We ran HSE03 on BaGeMoO6 (P312) and found that its calculated energy band gap is 2.70 eV.

When monoclinic Na2CO3 (biaxially strained by +2.4% in the (001) plane) is calculated with MACE-MPA-0 (machine-learned potential), the E_strained − E_unstrained is 4.450 meV atom⁻¹ and the average in-plane normal stress (+ tensile, − compressive) is 2.359 GPa.

We ran PET-OMat-S (machine-learned potential) on Na2MgSn (P63/mmc) (-3% biaxial strain in the (0001) plane) and found that its volume per atom is 26.7 Å³/atom. When unstrained Na2MgSn (P63/mmc) is measured, the volume is 27.85 Å³/atom (293 K, diffraction).

We ran DFT-PBEsol on theta-TaN (P-6m2) and found that its a-axis length is 2.924 Å, its c-axis length is 2.871 Å, its density ρ is 15.23 g cm⁻³, its average nearest-neighbour interatomic distance is 2.216 Å, its smallest first-neighbour distance of tantalum is 2.216 Å and its maximum distance from Ta to its first-shell neighbors is 2.216 Å. When it is measured, a = 2.925, c = 2.876 Å (δ, WC type, N-deficient, TaN0.80-TaN0.90). When TaN (hexagonal, P-62m) is measured, the density is 14.36 g/cm³ (theoretical density).

We ran DFT-PBE on CdZnSeTe (P3m1) and found that its min. optical phonon freq. at Γ (imag. as negative) is 37.87 cm^-1.

When ordered Ga1.5Al0.5O3 (R3) (biaxially strained by +1.5% in the (0001) plane) is calculated with PBE0@PBE, the calculated energy band gap is 5.08 eV. Experimentally, Ga1.5Al0.5O3 (alloy, monoclinic beta, C2/m) has a band gap of 5.15 eV (film, XPS energy loss onset).

When Sn3MoS8 (R-3m) (biaxially strained by +2.4% in the (0001) plane) is calculated with DFT-r2SCAN, the a-axis length is 7.575 Å, the c-axis length is 17.50 Å, the density ρ is 4.058 g cm⁻³, the average nearest-neighbour interatomic distance is 2.506 Å, the smallest first-neighbour distance of tin is 2.601 Å and the maximum distance from Sn to its first-shell neighbors is 2.628 Å.

When Mg3FeF8 (Cmmm) is calculated with DFT-PBEsol, the magnetization M is 0.33 μB per atom.

We ran DFT-PBEsol on Pb4Sn2P2O13 (Imm2) (on the lattice of Pb4Sn2Sb2O13) and found that its mh* (harmonic average over directions) is 1.169 m₀.

When Ni6CoMn (P4/mmm) is calculated with PET-OMat-S (machine-learned potential), the Hill shear modulus is 89.84 GPa, the Young's modulus (Voigt–Reuss–Hill average) is 231.9 GPa, the C11 is 335.7 GPa, the C12 is 72.39 GPa, the C13 is 147.6 GPa and the C33 is 253.4 GPa.

When ordered Si0.125Ge0.875 (P3m1) (ε_[0001] = -4.5%, uniaxial) is calculated with DFT-PBEsol, the calculated energy band gap is 0.00 eV.

When a two-dimensional structure of TiS2 is calculated with GFN1-xTB (tight binding), the calculated min. direct gap is 0.505 eV.

When TiSn2S5Se (P3m1) is calculated with r2SCAN+D3(BJ), the density ρ is 4.340 g cm⁻³, the average nearest-neighbour interatomic distance is 2.538 Å, the a-axis length is 3.614 Å, the c-axis length is 17.75 Å and the average of the 6 shortest interatomic distances from the Ti site is 2.468 Å.

When Al2NiCo (P4/mmm) (external pressure of 6 GPa) is calculated with DFT-PBE, the volume per atom is 11.4 Å³/atom.

When Cr4AlCuS8 (F-43m) (biaxially strained by +1% in the (111) plane) is calculated with DFT-PBEsol, the volume per atom is 17.1 Å³/atom.

When Fe2O3 (R-3c) (ε_[0001] = -1%, uniaxial) is calculated with DFT-PBE, the a-axis length is 4.802 Å, the c-axis length is 13.19 Å, the density ρ is 6.041 g cm⁻³, the average nearest-neighbour interatomic distance is 1.897 Å, the smallest first-neighbour distance of iron is 1.897 Å and the maximum distance from Fe to its first-shell neighbors is 1.964 Å. Measurements on unstrained Fe2O3 (hematite, R-3c) find a = 5.039 Å (powder, natural sample, XRD Rietveld refinement) and a density of 5200 kg/m³ (293 K).